When Sc7AlN8 (space group R-3m) is calculated with DFT (PBE) (remark: doubtful: the gap is so narrow that the bands may be crossed or inverted), the calculated smallest direct gap is 1.072 eV.
We ran DFT (PBE) on Sn₂GeSi₃N₈ (space group Pm, #6) ((001) biaxial strain, ε = -3%) and found that its calculated smallest direct gap is 2.096 eV.
When Al3GaP4 (space group P-43m) (-1.6% biaxial strain in the (111) plane) is calculated with GW (G₀W₀@PBEsol), the calculated smallest direct gap is 2.058 eV.
When SrTiO₃ (space group P4mm, #99) (at 1.5 GPa) is calculated with TASK, the calculated smallest direct gap is 3.082 eV. Experimentally, SrTiO3 (cubic perovskite) at ambient pressure has a smallest direct gap of 3.75 eV (298 K, Gamma-Gamma).
We ran HSE06@PBE on Al₅InAs₆ (space group Cm, #8) (fixed InGa₅As₆ cell) and found that its calculated smallest direct gap is 2.298 eV.
When CdZnSc₄O₈ (space group F-43m, #216) is calculated with DFT (PBE), the calculated smallest direct gap is 3.109 eV.
We ran PBEsol+D3(BJ) on Ga3AlP2As2 (space group Amm2) (+2.4% uniaxial strain along [010]) and found that its calculated smallest direct gap is 0.849 eV.
When ordered Mg₀.₇₅Zn₀.₂₅S (space group Cm, #8) is calculated with DFT (PBE), the calculated smallest direct gap is 2.808 eV.
When Cs2Ge2Cl3Br3 (space group P-4m2) (on the lattice of Cs2Sn2Cl3Br3) is calculated with SCAN, the calculated smallest direct gap is 1.604 eV.
We ran vdW-DF on ordered Hf₀.₅Zr₀.₅O₂ (space group R-3m, #166) and found that its calculated smallest direct gap is 3.703 eV.
When In4Ga2P3As3 (space group Cm) is calculated with HSEsol, the calculated smallest direct gap is 0.929 eV.
We ran hybrid DFT (HSE06) on ordered Si₀.₅Ge₀.₅ (space group Pmna, #53) and found that its calculated smallest direct gap is 1.184 eV.
We ran hybrid DFT (HSE06) on hexagonal CdSe and found that its calculated smallest direct gap is 1.573 eV. When it is measured, the band gap is 1.7 eV (hexagonal).
We ran HSE06@PBE on SnAl₂HfO₆ (space group P4/mmm, #123) and found that its calculated smallest direct gap is 3.169 eV.
We ran LAK on AlGa3N4 (space group P-43m) (on the lattice of Sc3AlN4) and found that its calculated smallest direct gap is 1.673 eV. As measured, AlGa3N4 (alloy, P63mc) has a band gap of 3.95 eV (film, 106 nm, 300 K, spectroscopic ellipsometry).
When Ga2Al2AsP3 (space group Fmm2) (+2% uniaxial strain along [010], other dimensions held) is calculated with GW (G₀W₀@PBE), the calculated smallest direct gap is 2.001 eV.
We ran DFT (PBE) on Al₃NP₂ (space group P3m1, #156) (remark: doubtful: the gap is so narrow that the bands may be crossed or inverted) and found that its calculated smallest direct gap is 0.099 eV.
When TiZrS4 (space group P3m1) (+0.75% uniaxial strain along [11-20]) is calculated with WC, the calculated smallest direct gap is 0.329 eV.
We ran DFT (PBEsol) on Cs₃CuO (space group P6₃/mmc, #194) (+1% strain applied along the [1-100] axis) and found that its calculated smallest direct gap is 1.585 eV.
When Y₂Al₃BN₆ (space group P3m1, #156) is calculated with PBE0, the calculated smallest direct gap is 3.666 eV.
We ran HSE06@PBE on Hf₃SnO₈ (space group Amm2, #38) and found that its calculated smallest direct gap is 4.745 eV.
We ran hybrid DFT (HSE06) on Mg2Cd3Hg3O8 (space group Pm) and found that its calculated smallest direct gap is 0.915 eV.
We ran LAK on TiSi₂O₆ (space group C2, #5) (+2% [010] uniaxial strain, lateral dimensions fixed) and found that its calculated smallest direct gap is 4.872 eV.
We ran PBE0@PBE on PbBr₂ (space group Cmce, #64) ((001) biaxial strain, ε = +2%) and found that its calculated smallest direct gap is 4.152 eV. Experiment gives unstrained PbBr2 (Pnma) a band gap of 4.23 eV (from exciton spectrum).
When ordered Ge₀.₅Si₀.₅O₂ (space group P-3m1, #164) is calculated with PBE+D3(BJ), the calculated smallest direct gap is 3.652 eV.
When ordered In₀.₅Ga₀.₅S (space group P-6m2, #187) ((0001) biaxial strain, ε = +1.5%) is calculated with r²SCAN+rVV10, the calculated smallest direct gap is 1.240 eV.
We ran PW91 on α-cristobalite SiO2 (space group P41212) and found that its calculated smallest direct gap is 5.571 eV. As measured, SiO2 (P42/mnm) has an optical gap of 8.75 eV (single crystal, 290 K, optical absorption threshold).
When ilmenite ZnSnO₃ (ε_biax = +3% in the (0001) plane, all other strains zero) is calculated with DFT (PBEsol), the calculated smallest direct gap is 1.146 eV. In experiments on unstrained ZnSnO3 (R-3), the optical gap is 3.7 eV (at an unstated temperature, by optical absorption).
When GeSi₂ (space group C2/m, #12) is calculated with HSEsol, the calculated smallest direct gap is 1.052 eV.
We ran HSE03 on CdZnSSe (space group P-6m2) (on the lattice of GeZnSSe) and found that its calculated smallest direct gap is 1.464 eV. Measurements on Cd0.5Zn0.5S0.5Se0.5 (wurtzite, P63mc) find a band gap of 2.43 eV (film, 300 K, optical transmission).
We ran HSE06@PBE on ZrSiO4 (space group P2) and found that its calculated smallest direct gap is 6.644 eV.
We ran HSEsol on Zn₃SeTe₂ (space group Cmc2₁, #36) ((001) biaxial strain, ε = +4.5%) and found that its calculated smallest direct gap is 1.511 eV.